DFT-HSE06 gives Hg4KF5 (I4/mmm) a calculated band gap of 1.14 eV.
r²SCANh gives wurtzite-derived cadmium germanium nitride a calculated band gap of 2.18 eV.
r²SCAN+rVV10 predicts that PbThF6 (P31c) has a calculated band gap of 5.46 eV.
DFT-r2SCAN predicts that Fe3Ni4As4 (I-42m) has a calculated band gap of 0.00 eV.
GW (G0W0@r²SCAN) gives chalcopyrite magnesium silicon arsenide a calculated band gap of 2.17 eV. In the lab, MgSiAs2 (I-42d) shows a band gap of 1.83 eV.
DFT-r2SCAN predicts that Li47N11Te7 (P1) has a calculated band gap of 2.77 eV.
r²SCAN+U+rVV10 gives vanadyl molybdate (VMoO5) (P4/n) a calculated band gap of 1.47 eV. When it is measured, the optical gap is 0.9 eV (direct allowed plot, lower of two edges, photoacoustic spectroscopy).
DFT-HSE06 predicts that Hg2TlLi3Te4 (P-3m1) has a calculated band gap of 0.59 eV.
DFT-r2SCAN predicts that VMn2S3 (P63/mcm) has a calculated band gap of 1.37 eV.
DFT-HSE06 predicts that ScRb2SbS4 (R-3m) has a calculated band gap of 1.78 eV.
r²SCAN+rVV10 gives Rb2SiBrF5 (Pnma) a calculated band gap of 5.67 eV.
r²SCAN+rVV10 gives TlPb3BiO5 (P4/nmm) a calculated band gap of 0.23 eV.
PBE+D3 predicts that beta-BiKP2Se6 has a calculated band gap of 1.70 eV.
DFT-HSE06 predicts that β-potassium silyl has a calculated band gap of 3.24 eV.
DFT-HSE06 predicts that SnCdSb2 (Pmc21) has a calculated band gap of 0.00 eV.
r²SCAN+D3 gives Mg(OH)2·H2O (C2) a calculated band gap of 4.82 eV.
PBE+U gives manganous ferrite (MnFe2O4) (Imma) a calculated band gap of 0.56 eV. As measured, MnFe2O4 (Fd-3m) has an optical gap of 1.5 eV (nanostructure, 6 nm, diffuse reflectance).
DFT-HSE06 gives GaTeCl (Pnnm) a calculated band gap of 3.03 eV.
DD-r²SCANH with spin-orbit coupling predicts that Be3Na2KSb3 (P-62m) has a calculated band gap of 1.06 eV.
DFT-HSE06 gives InNaTe2 (I-42d) a calculated band gap of 2.11 eV.
DFT-PBE gives Fe2GeO4 (Fd-3m) a calculated band gap of 0.00 eV. As measured, Fe2GeO4 (Fd-3m) has an optical gap of 2.3 eV (spinel, single crystal, approximate, optical absorption edge).
DFT-HSE06 gives Pt2NiZnO6 (Cmmm) a calculated band gap of 2.51 eV.
DFT-PBE predicts that AlLi5Si2 (Pmmn) has a calculated band gap of 0.00 eV.
GW (G0W0@r²SCAN) gives Ba5Mg2Th2O11 (I4/mmm) (start: r²SCAN) a calculated band gap of 3.96 eV.
DFT-HSE06 gives Ba3O2F4 (C2/m) a calculated band gap of 5.24 eV.
DFT-HSE06 gives NaLi4F5 (I4/m) a calculated band gap of 10.60 eV.
DFT-r2SCAN predicts that lithium tetrahydridoborate (LiBH4) (Cmc21) has a calculated band gap of 7.18 eV.
DFT-r2SCAN predicts that BeCoB (Cmcm) has a calculated band gap of 0.00 eV.
DFT-r2SCAN predicts that MnNi2CaO6 (C2) has a calculated band gap of 0.85 eV.
rev-vdW-DF2 gives GaAsTe (Pmc21) a calculated band gap of 0.71 eV.
DFT-HSE06 gives WTeSe (Cm) a calculated band gap of 1.46 eV.
DFT-HSE06 gives Rb3Bi2Cl9 (P321) a calculated band gap of 3.95 eV.